First-principles data

compound & symmetry & system & functional & remark & result & measured \\
\hline
Ta$_2$PtPd & #38 & - & GGA-PBEsol & - & mean atomic volume 16.2 Å3/atom & - \\
La$_2$RuCu$_3$ & #166 & - & SevenNet-0 (machine-learned potential) & - & mean atomic volume 18.4 Å3/atom & - \\
B$_2$Al$_4$P$_5$As & #156 & - & r²SCAN & - & lattice constant a 3.681 angstrom; c-axis lattice parameter 18.41 angstrom; mass density 2.763 g/cm^3; mean nearest-neighbor separation 2.200 angstrom & - \\
TiV$_2$MoO$_6$ & #146 & - & GGA-PBEsol & without LO-TO splitting & top zone-centre optical mode 625 cm^-1 & - \\
Ta$_2$BeCo$_3$ & #166 & - & r²SCAN & - & lowest zone-center optical phonon frequency (negative if imaginary) 56.84 cm^-1 & - \\
Zr$_2$Co & #139 & - & LDA & - & density of states within about 0.2 eV of the Fermi energy 1.113 states/eV per atom; avg. Fermi velocity v$_F$ 2.988 10⁵ m/s; maximum local spin moment 0.000 Bohr magnetons & - \\
PtNiCu$_2$ & #119 & - & EAM (force field) & - & shear modulus (VRH average) 59.73 GPa; Young's modulus E in the Hill approximation 161.1 GPa; relative energy E$_{rel}$ (reference: P4/mmm structure) -11.36 meV atom⁻¹; ν (Hill average) 0.349; polycrystalline longitudinal sound velocity 4.363 km/s; speed of sound (shear waves, polycrystal) 2.103 km/s & - \\
TiCu$_3$ & #194 & - & MACE-MPA-0 (machine-learned potential) & - & elastic stiffness constant C$_{44}$ 43.33 GPa; ν (Hill average) 0.357; polycrystalline longitudinal sound velocity 4.956 km/s; speed of sound (shear waves, polycrystal) 2.334 km/s; elastic Debye temperature θ$_D$ 330.1 K & - \\
Th$_3$Te$_3$H$_3$IBr$_2$ & #8 & - & r2SCAN+D3(BJ) & doubtful & harmonic mean of the directional hole effective masses 0.916 m0 & - \\
AgNi5 & Pmmm & on the lattice of AgCu5 & HSE & - & magnetic moment 0.76 μB/atom & - \\
Nb$_6$RhGa & #200 & - & GGA-PBEsol & without LO-TO splitting & top zone-centre optical mode 244 cm^-1 & - \\
Sr$_2$PbO$_4$ & #64 & - & r²SCAN & - & maximum phonon frequency at Γ (simulation cell) 643.2 cm^-1 & - \\
cubic spinel CdIn$_2$O$_4$ & - & +1.2% biaxial strain in the (111) plane & GGA-PBEsol & - & E(ε) − E(0) 2.824 meV atom⁻¹; mean in-plane stress (negative in compression) 2.692 GPa & - \\
CaRh$_3$InGe & #187 & - & r²SCAN & doubtful & density of states within about 0.2 eV of the Fermi energy 0.630 states/eV per atom & - \\
Rh$_2$LiSi$_2$ & #127 & - & SevenNet-0 (machine-learned potential) & - & enthalpy of formation -0.78 eV/atom & - \\
Ir$_4$Pd$_2$InGa$_5$ & #139 & - & GGA-PBEsol & - & density of states within about 0.4 eV of the Fermi energy 0.285 states/eV per atom; shear modulus (VRH average) 58.87 GPa; Young's modulus E in the Hill approximation 160.9 GPa; maximum phonon frequency at Γ (simulation cell) 225.2 cm^-1; energy relative to the composition-weighted average of Ir$_2$PdGa$_3$ and Ir$_2$PdIn$_3$ in their P4/mmm forms 29.91 meV atom⁻¹; ν (Hill average) 0.366 & - \\
Be$_3$CdZn$_3$Se$_7$ & #160 & - & PET-OMAD-S (machine-learned potential) & - & elastic stiffness constant C$_{44}$ 21.42 GPa; ν (Hill average) 0.311; polycrystalline longitudinal sound velocity 4.488 km/s; speed of sound (shear waves, polycrystal) 2.350 km/s; elastic Debye temperature θ$_D$ 284.9 K & - \\
FePt3 & P4/mmm & - & rVV10 & - & mean atomic volume 15.4 Å3/atom & FePt3 (Pm-3m): volume = 14.42 Å³/atom (diffraction) \\
NbWO$_4$ & #65 & - & GGA-PBEsol & - & lowest zone-center optical phonon frequency (negative if imaginary) 127.3 cm^-1 & - \\
rock-salt ScS & Fm-3m & +1.2% uniaxial strain along [110] & GGA-PBEsol & - & mean atomic volume 17.2 Å3/atom & unstrained ScS (Fm-3m): volume = 17.23 Å³/atom (diffraction) \\
Pb$_5$Se$_3$Te$_2$ & #12 & - & LDA & - & theoretical E$_{gap}$ 0.50 eV & - \\
Ga$_2$S$_2$Se & #109 & - & WC & - & mean atomic volume 24.7 Å3/atom & - \\
Zr$_4$CN$_2$ & #119 & - & r²SCAN & - & room-temperature resistivity 52.4 μΩ-cm & - \\
Nb6C3N2 & C2/m & - & GGA-PBEsol & - & theoretical E$_{gap}$ 0.00 eV & - \\